Simulation summary

Task: estimate the HSE06 hybrid DFT result for Hf2Ge (space group I4/mcm) (-1.6% biaxial strain in the (110) plane).
Answer: density of states within about 0.2 eV of the Fermi energy 0.328 states/eV per atom and average of the two in-plane principal stresses (tension taken as positive) -4.986 GPa

Q: What does GGA-PBEsol give for Pt3O8 (space group No. 148)?
A: The cell volume per atom is 10.5 Å³/atom.

Q: What does GGA-PBEsol give for HgSnSe (space group No. 160)?
A: The E_f is -0.10 eV atom⁻¹.

Task: estimate the SevenNet-0 (machine-learned potential) result for TiNiCu4Al2 (space group No. 47) (+2% (010) biaxial strain, out-of-plane dimension fixed) (remark: doubtful: it relaxed to a cell whose proportions differ from the given one's by over 8%).
Answer: energy relative to the unstrained structure 8.584 meV/atom and average of the two in-plane principal stresses (tension taken as positive) 5.182 GPa

Q: What does r²SCAN+D4 give for C18H4F4N4Te4 (space group No. 2) (remark: without LO-TO splitting)?
A: The top zone-centre optical mode is 3208 cm-1.

Task: estimate the TM result for Pd5AuBi4 (space group No. 71).
Answer: density of states within about 0.2 eV of the Fermi energy 0.496 states/eV per atom

Task: estimate the r2SCAN meta-GGA result for Cu2ZnSnSe4 (space group No. 121).
Answer: E_f -0.47 eV atom⁻¹
Experiment gives Cu2ZnSnSe4 (I-4) a formation enthalpy of -392 kJ/mol (calorimetry of direct synthesis from the elements).

Q: What does HSE06 hybrid DFT give for Ce3FeIn (space group No. 221)?
A: The computed bandgap energy is 0.00 eV.

Q: What does DFT-LDA give for Ni2Al3 (space group No. 139)?
A: The density of states within about 0.2 eV of the Fermi energy is 0.266 states/eV per atom.

Task: estimate the HSE06 hybrid DFT result for SrHOCl (space group No. 186) (+1.5% isotropic strain within the (11-20) plane).
Answer: lattice strain Δd/d0 of the (11-20) planes -1.059 %

Q: What does DFT-LDA give for CoAg (space group R-3m) (spins alternating (10-11) planes)?
A: The density of states within about 0.4 eV of the Fermi energy is 1.630 states/eV per atom and the highest spin magnetic moment among all atomic sites is 1.387 μ_B.

Task: estimate the SOGGA11 result for ordered PbHg2S0.5Se2.5 (space group No. 156).
Answer: E_f -0.27 eV atom⁻¹

Q: What does HSE06 hybrid DFT give for LiAgIn2Se4 (space group No. 82)?
A: The computed min. direct gap is 1.800 eV and the direction-averaged hole mass mh (harmonic mean) is 0.491 m₀.

Task: estimate the MACE-MPA-0+D3(BJ) (machine-learned potential) result for ordered InSe1.25S0.75 (space group No. 8) (Cm ordering, 40% unlike pairs).
Answer: energy relative to the Cm ordering with 44% unlike pairs -5.083 meV/atom

Q: What does r2SCAN meta-GGA give for Nb4GaC2P (space group P-6m2)?
A: The density of states within about 0.2 eV of the Fermi energy is 0.357 states/eV per atom.

Task: estimate the TASK result for Ba2RuFeSe6 (space group No. 225).
Answer: density of states within about 0.2 eV of the Fermi energy 0.508 states/eV per atom, spin polarization near the Fermi level -44.96 % and highest spin magnetic moment among all atomic sites 3.584 μ_B